| Compound | Symmetry | System | Functional | Remark | Result | experimental value |
|---|---|---|---|---|---|---|
| cubic GaMn3 | Fm-3m | +2% (111) biaxial strain | DFT-LDA | - | DOS within ~0.2 eV of E_F 1.141 states/eV per atom; mean Fermi velocity ⟨v_F⟩ 1.598 10⁵ m/s; largest atomic spin magnetic moment 2.033 μ_B; magneto-crystalline anisotropy energy per atom (positive values indicate an easy axis) -0.005 meV/atom; MAE density (easy axis if positive) -0.074 MJ/m³; orbital magnetic moment of the most magnetic element 0.029 μ_B | unstrained GaMn3 (D0_22, I4/mmm): magnetic anisotropy constant 1 MJ/m³ (298 K); unstrained GaMn3 (I4/mmm): ordered moment 2 μB (powder, for Mn, neutron diffraction) |
| tetragonal Au2SrBaS2Cl2 | P4mm | - | TM | - | electron effective mass m* 0.31 m0 | - |
| orthorhombic MoCr4Ti2Ta | Pmmm | - | DFT (PBEsol) | - | DOS within ~0.2 eV of E_F 1.144 states/eV per atom; VRH shear modulus G 53.20 GPa; Young's modulus E in the Hill approximation 147.2 GPa; Hill-averaged Poisson ratio 0.384; longitudinal sound speed in the polycrystalline material 5.622 km s⁻¹; polycrystalline transverse sound velocity 2.443 km s⁻¹ | - |
| trigonal Sn2HfSSe5 | P3m1 | -0.75% [1-100] uniaxial strain | HSE06+D3 | doubtful | electron effective mass m* 0.40 m0 | - |
| monoclinic Sn4CuAuPd4 | Pm | - | DFT (r2SCAN) | - | cell volume per atom 18.9 Å³ per atom | - |
| tetragonal Pb2AgLiTe2F2 | P-4m2 | - | PET-MAD-S 1.6 (machine-learned potential) | without LO-TO splitting | top zone-centre optical mode 289 cm-1 | - |
| FrKAlAgCl6 | F-43m | - | HSE06+BSE | - | binding energy E_bind of the lowest momentum-direct exciton 0.915 eV; reflectance R at λ = 589 nm 9.451 %; refractive index at 589 nm 1.888 | - |
| orthorhombic Al4Se4TeS | Pmm2 | - | mBJ | - | electron effective mass m* 0.56 m0 | - |